Formula & Space group & System & Functional & Remark & Result & experimental value \\
\hline
PtTe2 & C2/m & Ga substituting for Pt, 1 in 12 & rVV10 & - & cell length a 7.015 Å; cell parameter along the b axis 4.049 Å; c-axis lattice parameter 6.416 Å; average bond length at the dopant site (6 nearest neighbors) 2.879 Å; relative change in volume per atom 0.185 % & - \\
bcc vanadium & - & - & GGA-PBEsol & - & cell length a 2.959 Å & a = 3.024 Å (298 K, X-ray diffraction) \\
WCrMn4 & F-43m & Mo_{W}, 1 in 4 & GGA-PBEsol & - & cell length a 6.504 Å; average bond length at the dopant site (16 nearest neighbors) 2.726 Å; relative change in volume per atom -0.050 % & - \\
wolframite-type indium tantalate & - & Hg_{In}, 1 in 8 & HSE & - & cell length a 4.850 Å; cell parameter along the b axis 5.829 Å; c-axis lattice parameter 5.165 Å; average bond length at the dopant site (6 nearest neighbors) 2.235 Å; relative change in volume per atom 0.819 % & - \\
Ca2CoNi3As4 & C222 & Pd_{Ni} (4-fold site), 1 in 9 & r²SCAN & - & cell length a 5.839 Å; cell parameter along the b axis 5.844 Å; c-axis lattice parameter 9.626 Å; average bond length at the dopant site (4 nearest neighbors) 2.536 Å; relative change in volume per atom 1.364 % & - \\
Au4Ga3Sn3 & P3m1 & - & r²SCAN & - & cell length a 4.368 Å; c-axis lattice parameter 13.00 Å & - \\
ScCoAl5 & P4/mmm & - & r²SCAN & - & cell length a 4.103 Å; c-axis lattice parameter 6.629 Å & - \\
dizirconium silicide & I4/mcm & Sn_{Zr}, 1 in 16 & r²SCAN & - & cell length a 6.643 Å; c-axis lattice parameter 5.281 Å; average bond length at the dopant site (15 nearest neighbors) 3.247 Å; relative change in volume per atom 0.075 % & - \\
anti-ReO3 copper(I) nitride & - & Pt_{Cu}, 1 in 24 & r²SCAN & - & cell length a 3.801 Å; average bond length at the dopant site (2 nearest neighbors) 2.011 Å; relative change in volume per atom 0.978 % & - \\
NaCuZrTe3 & Pnma & - & HSE & - & cell length a 14.70 Å; cell parameter along the b axis 4.108 Å; c-axis lattice parameter 11.04 Å; density 5.585 g cm⁻³; ⟨dNN⟩ 2.814 Å; minimum nearest-neighbour distance 2.625 Å & a = 14.34, b = 4.06, c = 10.93 Å (single crystal, 113 K, single-crystal X-ray diffraction, on the paper's own axes) \\
MnFe4Ni & P-1 & - & GGA-PBEsol & doubtful & cell length a 2.454 Å; cell parameter along the b axis 4.218 Å; c-axis lattice parameter 6.429 Å & - \\
Mn2AgSnSe4 & I-42m & In_{Sn}, 1 in 4 & GGA-PBEsol & - & cell length a 5.856 Å; c-axis lattice parameter 11.82 Å; average bond length at the dopant site (4 nearest neighbors) 2.603 Å; relative change in volume per atom -0.434 % & - \\
scheelite-type barium tungstate & - & Se_{O}, 3.12% Se & HSE & - & cell length a 5.698 Å; c-axis lattice parameter 12.97 Å; avg. dopant–NN distance 2.307 Å; relative change in volume per atom 3.341 % & - \\
L21 ZrCo2Al & - & Sc_{Zr}, 1 in 8 & GGA-PBEsol & - & cell length a 5.983 Å; average bond length at the dopant site (8 nearest neighbors) 2.594 Å; relative change in volume per atom -0.625 % & - \\
Hf2Fe3Sn & P6_3/mmc & - & r²SCAN & - & cell length a 5.109 Å; c-axis lattice parameter 8.470 Å & - \\
Cr2Mn & - & (0001)-oriented slab, about 12 Å thick ({111} on the underlying cubic axes) & GGA-PBEsol & - & cell length a 3.935 Å; ⟨dNN⟩ 2.311 Å; geometric thickness (center to center of the outermost atoms) 10.89 Å & - \\